Computed values

Within r²SCAN, In4AlP4Sb [R3m] is found to have an average volume per atom of 26.4 A^3/atom.
ScPdCu [I4mm] was studied in r²SCAN, where its average volume per atom equals 15.8 A^3/atom.
ZnPb4Se2Te3 [I-4m2] was studied in r²SCAN+rVV10+SOC, where its average volume per atom equals 39.1 A^3/atom.
Pb2CdSnTe4 [P2/m] was studied in LDA, where its average volume per atom equals 30.2 A^3/atom.
Within r²SCAN-L, TaSi4C4Sn [P3m1] is found to have an average volume per atom of 12.9 A^3/atom.
Within TM, AuIn2SbTe2 [I-4m2] is found to have an average volume per atom of 33.3 A^3/atom.
V5Fe [Cmmm] was studied in PBEsol, where its average volume per atom equals 12.3 A^3/atom.
Within PBEsol, Ga2AlInP4 [Amm2] is found to have an average volume per atom of 21.5 A^3/atom.
Within HSE06+D3, HfSe2 (hafnium(IV) selenide) [R-3m] (under an applied pressure of 2 GPa) is found to have an average volume per atom of 24.4 A^3/atom.
Within optB88-vdW, Ti3Mo2 [R-3m] (+2% biaxial strain in the (0001) plane) is found to have an average volume per atom of 16.5 A^3/atom.
Within r²SCAN+SOC, SnSi3CGe3 [R3m] is found to have an average volume per atom of 19.9 A^3/atom.
Within PBEsol, AuBO2 [Fmmm] is found to have an average volume per atom of 13.7 A^3/atom.
Ca2PdIn [P4/mmm] was studied in PET-MAD-S 1.6 (machine-learned potential), where its average volume per atom equals 24.7 A^3/atom.
Within GFN1-xTB (tight binding), MoWNb2S4Se4 [Pmm2] (remark: doubtful: it relaxed to a cell whose proportions differ from the given one's by over 8%) is found to have an average volume per atom of 17.5 A^3/atom.
Within SevenNet-l3i5 (machine-learned potential), K2HfTeO6 [Fm-3m] is found to have an average volume per atom of 13.2 A^3/atom.
Hf3N4 (trihafnium tetranitride) [R-3m] was studied in vdW-DF-cx, where its average volume per atom equals 11.9 A^3/atom. When Hf3N4 (I-43d) is measured, the volume is 10.75 Å³/atom (diffraction).
Within PET-MAD-S 1.6+D3(BJ) (machine-learned potential), TeI3 [Cm] is found to have an average volume per atom of 41.4 A^3/atom.
Within PBEsol, SnGe5C2 [R3m] (-1.5% isotropic strain within the (0001) plane) is found to have an average volume per atom of 18.1 A^3/atom.
Within MS-B86bl, CaAl3 [Fm-3m] is found to have an average volume per atom of 20.9 A^3/atom.
Within HSE12s+SOC, CaLaAu2 [Fm-3m] is found to have an average volume per atom of 25.6 A^3/atom.
Within AM05, ZrTaNb [I4mm] is found to have an average volume per atom of 19.1 A^3/atom.
Within PBEsol, Li2CdGeSe4 [I-42m] is found to have an average volume per atom of 21.5 A^3/atom.
SrMg2AsSb [P3m1] was studied in vdW-DF, where its average volume per atom equals 29.2 A^3/atom.
Within HSE06, ScIn2AlN4 [Cmmm] (at 1.5 GPa) is found to have an average volume per atom of 11.2 A^3/atom.
HfCuGa [P-6m2] was studied in HSE06, where its average volume per atom equals 16.3 A^3/atom.
La3P2Te [Immm] was studied in MACE-MPA-0 (machine-learned potential), where its average volume per atom equals 29.7 A^3/atom.
Within optB88-vdW, Al4AsSb3 [Pmm2] is found to have an average volume per atom of 28.3 A^3/atom.
Within PBEsol, SrO2 (strontium dioxide) [C2/c] is found to have an average volume per atom of 14.7 A^3/atom. As measured, SrO2 (I4/mmm) has a volume of 13.76 Å³/atom (diffraction).
Rb4STe [R-3m] was studied in PBEsol0, where its average volume per atom equals 43.6 A^3/atom.
Cd2PCl2 [C2/m] was studied in WC, where its average volume per atom equals 23.8 A^3/atom. In the lab, Cd2PCl2 (P21/c) shows a volume of 23.90 Å³/atom (diffraction).
Within r²SCAN, NaLiBe2Sb2 [P-3m1] (under uniaxial strain of +2.4% in the [11-20] direction) is found to have an average volume per atom of 20.4 A^3/atom.
zircon-type bismuth orthovanadate (under uniaxial strain of -0.8% in the [100] direction) was studied in PBE0, where its average volume per atom equals 14.2 A^3/atom. In the lab, unstrained BiVO4 (I41/amd) shows a volume of 14.63 Å³/atom (diffraction).